{"formula": "Mn2FeO3", "sg": "#71", "xc": "r2SCAN+U", "computed direct band gap [eV]": 1.71}
{"formula": "TiPO3F3", "sg": "#2", "xc": "r2SCAN+rVV10", "computed direct band gap [eV]": 3.36}
{"formula": "PtS", "sg": "P42/mmc", "experiment": "optical gap = 0.8 eV (300 K, direct), optical gap = 1.4 eV (at an unstated temperature, by diffuse reflectance), density = 10.254 g/cm³ (cooperite, X-ray)", "xc": "HSEsol", "computed direct band gap [eV]": 1.86, "computed SOC-corrected band gap [eV]": 1.47, "mass per unit volume [g cm⁻³]": 10.37, "energy above the convex hull of competing phases [meV atom⁻¹]": -171}
{"formula": "SnICl", "sg": "Pnma", "xc": "DFT-HSE06", "computed direct band gap [eV]": 3.28}
{"formula": "Pr4Mn3GeO12", "sg": "#2", "xc": "r2SCAN+U", "remark": "4f levels left out", "computed direct band gap [eV]": 0.29}
{"formula": "Li3Mn2(PO4)3", "sg": "#9", "xc": "r2SCAN+U", "computed direct band gap [eV]": 1.54}
{"formula": "RbBiTe2", "sg": "#166", "xc": "DFT-HSE06", "computed direct band gap [eV]": 1.80}
{"formula": "NaCuMn2F8", "sg": "P2", "xc": "DFT-r2SCAN", "computed direct band gap [eV]": 0.74}
{"formula": "Co4Fe5Ge3O16", "sg": "#8", "xc": "r2SCAN+U", "computed direct band gap [eV]": 0.92}
{"formula": "YVO3", "sg": "#62", "experiment": "band gap = 1.7 eV (perovskite, single crystal, RIXS at O K edge)", "xc": "r2SCAN+rVV10", "computed direct band gap [eV]": 0.32}
{"formula": "KNaBe2F6", "sg": "#4", "xc": "DFT-r2SCAN", "computed direct band gap [eV]": 7.67}
{"formula": "elpasolite Rb2NaAlF6", "xc": "DFT-HSE06", "computed direct band gap [eV]": 9.46}